Computed values

[HSE06] Ti3SiO8 in Cmmm, no. 65: calculated VBM–CBM gap = 3.11 eV
[SCAN] Bi2FeAlO6 in R3, no. 146, +6.75% shear strain between [1-100] and [0001]: calculated VBM–CBM gap = 1.62 eV
[PBE] WMoO6 in P4/nmm: calculated VBM–CBM gap = 0.18 eV
[r²SCAN] CaBaZr2O6 in P4/mmm, no. 123, on the lattice of CaPbZr2O6: calculated VBM–CBM gap = 3.85 eV
[r²SCAN] LaTe2I2, two-dimensional crystal: calculated VBM–CBM gap = 1.35 eV
[LDA] Ca3NP in Pm-3m, no. 221: calculated VBM–CBM gap = 0.55 eV
[PBE] ZrSiO4 in I41/amd, -4.5% uniaxial strain along [110], other dimensions held: calculated VBM–CBM gap = 4.80 eV; vs expt.: unstrained ZrSiO4 (I41/amd): band gap = 7.1 eV (estimate from synchrotron-excited luminescence spectra)
[LDA] NaBa3N in P63/mmc, -2% biaxial strain in the (10-10) plane: calculated VBM–CBM gap = 0.00 eV; vs expt.: unstrained NaBa3N (P63/mmc): band gap = 0 eV (metallic, no gap)
[LDA] Y2GaAl2N5 in R3m, no. 160: calculated VBM–CBM gap = 1.87 eV
[PBEsol] AgCrS2 in R3m, no. 160, +0.75% uniaxial strain along [1-100]: calculated VBM–CBM gap = 0.50 eV
[PBEsol] MgCd3S2Se2 in Cm, no. 8: calculated VBM–CBM gap = 0.96 eV
[HSE06] Sn2SSe3 in P3m1: calculated VBM–CBM gap = 0.00 eV
[PBEsol] CaBaTi2O6 in Pmm2, no. 25: calculated VBM–CBM gap = 2.01 eV
[SCAN] Ba2FeTaO6 in P4/mmm (remark: not the ground state): calculated VBM–CBM gap = 0.00 eV
[HSE06@PBE] trigonal GeSb4Te7, +4.5% shear strain between [11-20] and [0001] (remark: doubtful: the step to a band edge, which was taken from another method's bands, may not hold here): calculated VBM–CBM gap = 0.22 eV; vs expt.: GeSb4Te7 (amorphous): optical gap = 0.5 eV (film, optical transmission)
[PBE] In2GaAlO6 in Cm, -2.4% uniaxial strain along [100]: calculated VBM–CBM gap = 1.32 eV
[PBEsol] KY2AgO4 in C2/m: calculated VBM–CBM gap = 2.02 eV
[PBE] LaRu3Si2 in P6/mmm, no. 191, +3% biaxial strain in the (0001) plane: calculated VBM–CBM gap = 0.00 eV; vs expt.: unstrained LaRu3Si2 (phase not stated): band gap = 0 eV (a metal, no gap)
[HSE06] W3MoO12 in Pmm2, no. 25, +1.5% uniaxial strain along [010]: calculated VBM–CBM gap = 1.44 eV
[r²SCAN+SOC] rock salt AlN: calculated VBM–CBM gap = 5.39 eV; vs expt.: AlN (wurtzite, P63mc): band gap = 6.2 eV (298 K)
[MS2] HfNbCr2Mo4 in P4/mmm, no. 123, +2% uniaxial strain along [001]: calculated VBM–CBM gap = 0.00 eV
[HSE06@PBE] CdI2-type MgI2: calculated VBM–CBM gap = 4.44 eV
[PBE] Sr3SnSe in P3m1, no. 156, on the lattice of Sr3GeSe: calculated VBM–CBM gap = 0.47 eV
[GW (G0W0@PBE)] AsGa3N4 in P3m1, no. 156, on the lattice of InGa3N4: calculated VBM–CBM gap = 0.51 eV